Calculated properties

SnIn₂CaN₄ (I4̄2m) by r²SCAN => net magnetization 0.00 μB/atom
AlZnCdHgCuTe₅ (P1) by HSE => theoretical Eg (direct) 1.53 eV
half-Heusler NiYSb, temperature: 300 by Boltzmann equation in the hybrid HSE06 => HSE06-BTE ⟨κl⟩ at 300 K 10.01 W/m·K, smallest principal value of the HSE06 BTE lattice thermal conductivity tensor at 300 K 10.01 W/m·K, max/min LTC anisotropy at 300 K (DFT-HSE06 + BTE) 1.00, average fractional linewidth Γ/ω at T = 300 K from the HSE06 phonon BTE 0.67 %, fractional contribution of the wave-like channel to κph at T = 300 K (BTE, HSE06 force constants) 0.79 %; vs lab value: thermal conductivity 2.3 W/(m K) (300 K, lattice part)
Ga₃Cd₇Sb₃S₇ (Pmm2) by TASK => theoretical difference between the minimum direct gap and the fundamental gap with the TASK functional 0.00 eV
TiHfSi (P6̄2m) by r²SCAN => net magnetization 0.00 μB/atom
Pd₂P₃S (C2/c) by r²SCAN+rVV10 => bulk elastic modulus 89 GPa
MnPtSb (F-43m) by r²SCAN => polarised reflectance contrast ΔR at 633 nm 0 points
rock-salt BaSe (Fm3̄m), temperature: 300, bands: hse06, carriers: holes, doping: 19 by AMSET (r²SCAN's bands fitted to HSE06's, with spin-orbit coupling) => thermoelectric power from AMSET for 10¹⁹ holes/cm³ at 300 K 311 μV/K, maximum p-type power factor at 300 K from AMSET 11.1 μW/(cm K²), (S²σ)_max for hole doping along the highest-PF axis (AMSET, T = 300 K) 11.1 μW/(cm K²), thermoelectric power factor (PF) anisotropy ratio, best/worst axis, with hole doping optimized for the best axis (AMSET, T = 300 K) 1.0, ZT_max (p-type, T = 300 K, κph assumed) 0.26
Cr3BO6 (Pnma) by r²SCAN+U => calculated density 4.74 g cm⁻³, energy relative to competing phases 21 meV atom⁻¹
MoTl₃NF₅ (P1) by r²SCANh => theoretical bandgap energy 2.53 eV
GaGeSiP (Pmn2₁) by r²SCAN+rVV10 => cell volume per atom 20.6 Å³/atom
SnGaNaP₂ (P6₃mc) by HSE => theoretical bandgap energy 1.18 eV
GaCd₂CuS₄ (Cm) by DD-r²SCANH with spin-orbit coupling => Eg^dir − Eg (DD-r2SCANH) 0.00 eV
half-Heusler ScPtSb (F-43m) by HSE => ΔEf -1.38 eV per atom
HgOs₅Ti₆ (P4/mmm) by r²SCAN => calculated density 13.05 g cm⁻³, energy relative to competing phases 29 meV atom⁻¹, crystal binding energy relative to isolated atoms 6.43 eV per atom, total density of states (TDOS) at EF 0.39 per eV per atom
PdLa (Pm3̄m) by r²SCAN => net magnetization 0.00 μB/atom